Calculated properties

[r2SCAN] rhombohedral Sc₈ZrN₆ (space group R-3): compression modulus = 133 GPa
[r2SCAN] tetragonal CaMgSi₂As₄ (space group I-4): electronic contribution to the dielectric constant from r2SCAN = 9.37
[HSE06] RbGeI3 (space group R3m): calculated energy gap = 3.77 eV
[r2SCAN] Sc5S4Cl2 (space group P3m1): total magnetic moment per atom = 0.00 Bohr magnetons per atom
[r2SCAN+rVV10] (001) monoclinic Sr₄Ge₃N₂ surface (space group P2₁/m): surface energy σ = 0.94 J m⁻²
[r2SCAN] SnSe (space group P21/m), (100) surface: surface energy σ = 0.07 J m⁻²
[Boltzmann equation in r2SCAN] tetragonal LiZn₂GaO₄ (space group I-42m), temperature: 300: mean κ_lat at T = 300 K obtained by solving the phonon Boltzmann equation with r2SCAN force constants = 24.39 W/mK, smallest principal value of the lattice thermal conductivity tensor at 300 K calculated with the r²SCAN functional = 22.3 W/mK, max-to-min anisotropy ratio of the phonon thermal conductivity at 300 K from r²SCAN BTE calculations = 1.28, r2SCAN Boltzmann-equation mean phonon linewidth relative to frequency at 300 K = 1.03 %, coherence fraction κC/(κP + κC) at 300 K from r2SCAN BTE calculations = 0.69 %
[r2SCAN] (11-20) trigonal Al₂TeO₆ surface (space group P-31m): valence band maximum below the vacuum level = 8.00 eV
[HSE06] monoclinic KNaAu₂O₄ (space group C2/m): calculated energy gap = 2.99 eV
[r2SCAN] cubic Ba₄Mo₆O₁₉ (space group I23): ΔHf = -2.51 eV atom⁻¹
[r2SCAN] LiLa2Lu5Pd4 (space group P4/mmm): calculated density = 9.19 g/cm³, energy relative to competing phases = 42 meV atom⁻¹, energy of cohesion = 4.55 eV atom⁻¹, DOS at the Fermi level = 0.66 per eV per atom
[r2SCAN+U] cubic TiV₂O₇ (space group Pa-3): compression modulus = 68 GPa
[r2SCANh] orthorhombic Bi₃TaO₇ (space group Cmcm): calculated smallest direct gap = 3.28 eV, calculated Eg^SOC = 2.46 eV, calculated density = 9.70 g/cm³, energy relative to competing phases = 52 meV atom⁻¹ [experiment: Bi3TaO7 (phase not stated): density 9.327 g/cm³ (from XRD lattice parameters)]
[PBEsol] Zr3B4Se (space group P-6m2): calculated density = 6.76 g/cm³, energy relative to competing phases = 43 meV atom⁻¹, DOS at the Fermi level = 0.12 per eV per atom
[r2SCAN+rVV10] cubic Lu₄C₃ (space group I-43d): calculated density = 11.22 g/cm³, energy relative to competing phases = -17 meV atom⁻¹, energy of cohesion = 6.43 eV atom⁻¹
[r2SCAN+rVV10] cubic CoScTe (space group F-43m): calculated energy gap = 1.06 eV
[r2SCAN] tetragonal TiNb₂Cu (space group P4/nmm): DOS at the Fermi level = 1.238 per eV per atom
[r2SCAN+rVV10] (100) orthorhombic Na₃W₂O₇ surface (space group Cmc2₁): surface energy σ = 0.55 J m⁻²
[a thermal average over PBEsol's bands (fitted to HSE06's)] trigonal NaPrCd₂S₄ (space group P-3m1), carriers: electrons: electron conductivity effective mass (HSE06) = 0.235 m₀
[the Bethe-Salpeter equation (on r2SCAN's bands)] triclinic (C₂H₆)(CH₄)(HCl)₂(PBrF₂) (space group P1), gap: G0W0: BSE binding energy of the lowest singlet exciton = 3.050 eV, energy of the first bright exciton relative to the lowest singlet exciton = 0.000 meV, splitting between the lowest singlet and the first non-dark singlet = 0.000 meV, total oscillator strength f_tot of the first bright exciton = 0.15 per nm³, polarization-maximized oscillator strength of the lowest bright excitonic transition = 0.5 per nm³, E(S1) − E(T1) = 1557.4 meV
[r2SCAN+rVV10] rhombohedral Po₃Se₄ (space group R-3m): compression modulus = 46 GPa
[r2SCAN] monoclinic K₄SnSi₇As₁₂ (space group C2/c), temperature: 300: lattice contribution to the c-axis thermal conductivity at 300 K from Boltzmann transport theory at the r2SCAN level = 0.42 W/mK
[PBEsol] Hf2TiPt3Zn3 (space group Cmcm): cell volume per atom = 16.2 Å³ per atom
[r2SCAN+rVV10] monoclinic PbBi₂Te₄ (space group C2/c): compression modulus = 27 GPa [experiment: PbBi2Te4 (R-3m): bulk modulus 41.5 GPa (powder, synchrotron X-ray diffraction in a diamond anvil cell)]
[r2SCAN+rVV10] orthorhombic K₄BaU₃O₁₂ (space group Fmm2): ΔHf = -3.00 eV atom⁻¹
[r2SCAN+rVV10] La3Cu3Bi4 (space group I-43d) (remark: with spin-orbit coupling): energy relative to competing phases = 31 meV atom⁻¹
[r2SCAN] (211) cubic AgZn₃ surface (space group Pm-3m): surface energy σ = 0.79 J m⁻²
[r2SCAN+U] Li2AgCu3O6 (space group C2/m), temperature: 300: κph ∥ c (300 K, BTE, r2SCAN with Hubbard U) = 2.42 W/mK
[HSE06] brownmillerite-type Ca₂Al₂O₅: calculated energy gap = 5.30 eV
[HSE06] triclinic LiLa₂VO₆ (space group P-1), temperature: 300: largest eigenvalue of the κl tensor at 300 K (HSE06 + BTE) = 4.65 W/mK, isotropic average of κl at 300 K in the absence of isotopic disorder (HSE06 Boltzmann transport calculation) = 3.59 W/mK, relative weight of the four-phonon channel in the scattering of phonons that carry heat, from HSE06-based Boltzmann transport at 300 K = 6.0 %, phonon mean free path at 50% cumulative lattice thermal conductivity at 300 K (BTE, HSE06) = 16.7 nm, phonon thermal conductivity along a at 300 K from the BTE with HSE06 force constants = 4.33 W/mK, b-axis lattice thermal conductivity at 300 K (HSE06, phonon BTE) = 4.36 W/mK
[Boltzmann equation in PET-MAD, on a structure that the potential relaxed and DFT didn't] Li3Sc3Mg2Pb4 (space group P-43m), temperature: 300, grain: 50: orientationally averaged κph at T = 300 K from the BTE with MLIP force constants = 6.61 W/mK, κL along the highest-κL direction (BTE, MLIP, 300 K) = 6.61 W/mK, lowest principal lattice thermal conductivity (LTC) at 300 K from a phonon BTE calculation with a machine learning potential (MLP) = 6.61 W/mK, ratio of maximum to minimum directional lattice thermal conductivity at 300 K from the Boltzmann transport equation with a machine learning interatomic potential = 1.00, direction-averaged LTC in the isotopically pure limit at 300 K (MLP-based phonon BTE) = 6.68 W/mK, average phonon linewidth as a percentage of frequency at 300 K from a BTE calculation with a machine learning potential (MLP) = 1.20 %
[r2SCAN] cubic AgSi₄As₃ (space group P-43m): shear modulus μ = 25.3 GPa, Young's modulus of elasticity = 67.3 GPa